calcite-type zinc carbonate
functional: PET-OMAD-S (machine-learned potential)
remark: without LO-TO splitting
ω_max(Γ): 1392 cm⁻¹
measured: highest zone-centre phonon = 1408 cm⁻¹ (powder, Raman)

β-sodium azide
functional: PBE0@PBE
calculated E_gap: 6.07 eV

Cs3KH4 (space group Pm-3m)
functional: PET-OMAD-S (machine-learned potential)
K0: 13 GPa

ordered AlP0.5Sb0.5 (space group P-4m2)
functional: PBEsol
cell length a: 4.107 Å
lattice constant c: 5.824 Å
density: 3.494 g/cm3
average nearest-neighbor distance ⟨dNN⟩: 2.473 Å
distance from aluminum to the closest atom in its first coordination shell: 2.425 Å
first-shell Al bond distance (max.): 2.617 Å

C2 Ta1 V1 (space group R3m), using the TaSiC2 cell parameters
functional: PBEsol
DOS within ~0.2 eV of EF: 0.512 states/eV per atom
mean carrier speed at the Fermi energy: 3.569 10⁵ m/s
intraband plasma frequency ωp (isotropic average): 4.259 eV
in-plane Drude plasma frequency: 4.360 eV
free-carrier plasma energy in the c direction: 4.049 eV
direction-averaged resistivity scaling figure of merit (ρ0λ): 11.83 10⁻¹⁶ Ω m²

α-calcium fluoride
functional: PBEsol
static εr: 7.8
measured: static permittivity = 6.81 (cubic, single crystal, 300 K)

B1 Ga1 P2 (space group P3m1), (0001) plane strained biaxially by +2%
functional: GW (G₀W₀@PBE)
calculated direct gap Eg,dir: 1.575 eV

ordered ZnTe0.75Se0.25 (space group P-43m)
functional: PBEsol
polycrystalline longitudinal sound velocity: 3.898 km/s
speed of sound (shear waves, polycrystal): 2.086 km/s
θD from the mean sound velocity: 232.6 K

P1 S1 Y2 (space group P4/mmm)
functional: LDA
remark: doubtful
energy relative to the composition-weighted average of YS and YP in their Fm-3m forms: -54.88 meV/atom

2H-zinc sulfide, under 5 GPa
functional: PET-OMAD-S (machine-learned potential)
modulus of rigidity (Hill average): 33.42 GPa
modulus of elasticity (Hill average): 89.99 GPa
stiffness matrix element C11: 144.4 GPa
stiffness matrix element C12: 79.75 GPa
stiffness matrix element C13: 64.21 GPa
stiffness matrix element C33: 173.8 GPa
measured: ZnS (P63mc) at ambient pressure: shear modulus = 33.3 GPa (single crystal), Young's modulus = 87.3 GPa (single crystal), C11 = 131.2 GPa, C12 = 59 GPa (single crystal, ultrasonic), C13 = 50.9 GPa, C33 = 140 GPa (single crystal, ultrasonic)

rock-salt magnesium sulfide
functional: PBE
K0: 74 GPa
measured: bulk modulus = 78.9 GPa

calcium metagermanate (space group R-3c)
functional: PBEsol
density: 3.760 g/cm3
average nearest-neighbor distance ⟨dNN⟩: 1.834 Å
cell length a: 5.538 Å
lattice constant c: 16.03 Å
average Ge-site bond length (3 nearest neighbors): 1.707 Å
measured: CaGeO3 (perovskite, Pnma): density = 5.17 g/cm³

C11b TaNi2, -1% uniaxial strain parallel to [110]
functional: PET-MAD-S 1.6 (machine-learned potential)
atomic volume: 12.8 Å³ per atom
measured: unstrained TaNi2 (I4/mmm): volume = 13.11 Å³/atom (diffraction)

As2 Ca1 Cd2 (space group P-3m1)
functional: optB88-vdW
calculated direct gap Eg,dir: 0.157 eV

Pt1 Ru1 Ta2 (space group I4/mmm)
functional: PBEsol
remark: without LO-TO splitting
ω_max(Γ): 208 cm⁻¹

Al3 W2 (space group I4/mmm)
functional: PBEsol
K0: 164 GPa